How well do first-principles methods describe CdC10N2H8Br2 (Cmmm)?

Volume: calculated: r2SCAN+rVV10 12.24 Å³/atom | experiment: 12.62 Å³/atom (293 K, diffraction)